1. orthorhombic dihafnium nitride (Hf2N) (space group Pnnm): MS0 mean atomic volume 15 Å3/atom
2. A15 Ta3Ge (space group Pm-3n): PBEsol mean atomic volume 17 Å3/atom
3. RuPtCuAl3 (space group Amm2): BEEF-vdW mean atomic volume 14 Å3/atom
4. 3R-silver aluminium oxide, +1.6% equibiaxial strain in (10-10): PBEsol mean atomic volume 11 Å3/atom [lab value: unstrained AgAlO2 (P63/mmc): volume 11.09 Å³/atom (diffraction)]
5. monoclinic MoNi2 (space group C2/c): r2SCAN+rVV10 mean atomic volume 12 Å3/atom
6. hexagonal gallium monophosphide (GaP) (space group P-6m2): GFN1-xTB (tight binding) mean atomic volume 19 Å3/atom [lab value: GaP (F-43m): volume 20.24 Å³/atom (diffraction)]
7. orthorhombic TaNbRh2In (space group Cmcm): optPBE-vdW mean atomic volume 17 Å3/atom
8. monoclinic K2S2O5 (space group P21/m), -1.5% equibiaxial strain in (001): r2SCAN mean atomic volume 17 Å3/atom [lab value: unstrained K2S2O5 (P21/m): volume 17.50 Å³/atom (diffraction)]